Simulation summary

We ran PET-OMAD-S (machine-learned potential) on BiLuY (P4/nmm) and found that its G_H is 25.96 GPa, its Young's modulus (Voigt–Reuss–Hill average) is 67.64 GPa, its elastic tensor component C11 is 76.58 GPa, its elastic tensor component C12 is 56.82 GPa, its elastic tensor component C13 is 31.30 GPa and its elastic tensor component C33 is 124.0 GPa.
As measured, SnO2 (P42/mnm) has a shear modulus of 98 GPa (polycrystal, 293 K), a Young's modulus of 233 GPa, a Poisson's ratio of 0.29 (single crystal, Voigt-Reuss-Hill average of ultrasonic elastic constants), a longitudinal speed of sound of 7.062 km/s (rutile, 298 K, Hill average from single-crystal constants, ultrasonic pulse) and a transverse speed of sound of 3.4 km/s (cassiterite, mean value for mineral). We ran rigid-ion Morse (force field) on cassiterite (tin dioxide) and found that its G_H is 116.7 GPa, its Young's modulus (Voigt–Reuss–Hill average) is 296.1 GPa, its total-energy difference E − E_Pbca is -60.45 meV/atom, its Poisson's ratio ν_H in the Hill approximation is 0.269, its isotropic aggregate V_P is 7.277 km/s and its polycrystalline transverse sound velocity is 4.091 km/s.
When FeMnNbSc (F-43m) is calculated with PET-OMat-S (machine-learned potential), the G_H is 60.82 GPa, the Young's modulus (Voigt–Reuss–Hill average) is 161.3 GPa, the elastic tensor component C11 is 280.6 GPa, the elastic tensor component C12 is 91.49 GPa, the elastic tensor component C44 is 44.91 GPa and the Poisson's ratio ν_H in the Hill approximation is 0.326.
When Cu3W2Ti2 (P3m1) is calculated with EAM (force field), the G_H is 61.88 GPa, the Young's modulus (Voigt–Reuss–Hill average) is 164.7 GPa, the elastic tensor component C11 is 298.1 GPa, the elastic tensor component C12 is 134.7 GPa, the elastic tensor component C13 is 82.47 GPa and the elastic tensor component C33 is 274.2 GPa.